TiCl3 [C2/c] / r2SCAN+U+rVV10 / volume: 24.1 Å³ per atom; vs experiment: volume = 23.45 Å³/atom (diffraction)
triclinic sodium copper hafnium chloride (NaCu2HfCl8) [P-1, No. 2] / r2SCAN+rVV10 / volume: 24.1 Å³ per atom
monoclinic CrGeSe4 [C2/m, No. 12] / r2SCAN+rVV10 / volume: 21.8 Å³ per atom
CoF2 [P42/mnm] / r2SCAN+U / volume: 11.7 Å³ per atom; vs experiment: volume = 11.68 Å³/atom (diffraction)
Zn0.625Cu0.375O [P6_3mc, No. 186], random solid solution / r2SCAN / volume: 11.6 Å³ per atom
TaNbON (Ta content 75%) [P2_1/c, No. 14], random solid solution / r2SCAN / volume: 10.7 Å³ per atom
alpha-tungsten monoboride [I4_1/amd, No. 141] / r2SCAN / volume: 10.3 Å³ per atom; vs experiment: volume = 10.27 Å³/atom (diffraction)
TiAs2O7 [C2/c] / r2SCAN / volume: 12.6 Å³ per atom; vs experiment: volume = 12.46 Å³/atom (298 K, diffraction)
PbSe0.486Po0.514 [Fm-3m, No. 225], random solid solution / r2SCAN+rVV10 / volume: 32.8 Å³ per atom
Ho6CoTe2 [P-62m] / r2SCAN+rVV10 / volume: 25.4 Å³ per atom
Fe0.75Sc0.25F3 [R-3c], random alloy / r2SCAN+U / volume: 13.4 Å³ per atom
trigonal Sr-Co compound Sr2Co3 [P-3m1, No. 164] / r2SCAN+rVV10 / volume: 25.4 Å³ per atom